Computed values

rhombohedral NdOF
functional: PET-OMat-S+D3(BJ) (machine-learned potential)
volume: 15 Å³ per atom
lab value: volume = 14.74 Å³/atom (diffraction)

ScGe (P21/m)
functional: MACE-MPA-0 (machine-learned potential)
volume: 19 Å³ per atom

monoclinic Al3PAs2 (C2)
functional: DFT (r2SCAN)
volume: 22 Å³ per atom

Sr2CdPAs (Cmc21)
functional: DFT-PBEsol
volume: 27 Å³ per atom

rhombohedral Ba2MgAu6Al (R-3m)
functional: DFT (r2SCAN)
volume: 25 Å³ per atom

hexagonal Hf6GaSb2 (P-62m)
functional: DFT (r2SCAN)
volume: 21 Å³ per atom

ZrPtSSe3 (Cm)
functional: PET-OMat-S+D3(BJ) (machine-learned potential)
volume: 22 Å³ per atom

monoclinic CdHg2S3 (Cc)
functional: MACE-MPA-0+D3(BJ) (machine-learned potential)
volume: 26 Å³ per atom

orthorhombic W5Ag (Cmmm)
functional: EAM (force field)
volume: 16 Å³ per atom

monoclinic Al5GaSe6 (Cm)
functional: HSE06+D3
volume: 25 Å³ per atom

Ca4SiGeO8 (Cmmm)
functional: DFT (r2SCAN)
volume: 11 Å³ per atom

monoclinic BaGe3Te2Se2 (Pm)
functional: PET-OMat-S (machine-learned potential)
volume: 30 Å³ per atom

Hf2MoSi2 (P4/mbm)
functional: PET-MAD-S 1.6 (machine-learned potential)
volume: 17 Å³ per atom

monoclinic Bi7SbS12 (Pm)
functional: rev-vdW-DF2
volume: 25 Å³ per atom

Lu4Te3SO3 (C2)
functional: MACE-MPA-0 (machine-learned potential)
volume: 21 Å³ per atom

triclinic Fe3AlInSi3 (P-1)
functional: DFT (r2SCAN)
volume: 13 Å³ per atom

tetragonal Zr4CoNi3Ge4 (I-42m)
functional: DFT-PBEsol
volume: 15 Å³ per atom

Ti5Fe4Ga (P4/mmm)
functional: DFT-PBEsol
volume: 13 Å³ per atom

HfWN (P3m1)
functional: DFT (r2SCAN)
volume: 14 Å³ per atom

hexagonal HfScNbB6 (P-6m2)
functional: PET-MAD-S 1.6 (machine-learned potential)
volume: 10 Å³ per atom

orthorhombic TiCoAl4 (Amm2)
functional: EAM (force field)
volume: 16 Å³ per atom

orthorhombic Ga2Al2N3P (Cmm2)
functional: DFT (r2SCAN)
volume: 13 Å³ per atom

orthorhombic Sc4Sb3S (Cmmm)
functional: PET-MAD-S 1.6 (machine-learned potential)
volume: 24 Å³ per atom

tetragonal Nb7Ru (I4/mmm)
functional: DFT (r2SCAN)
volume: 17 Å³ per atom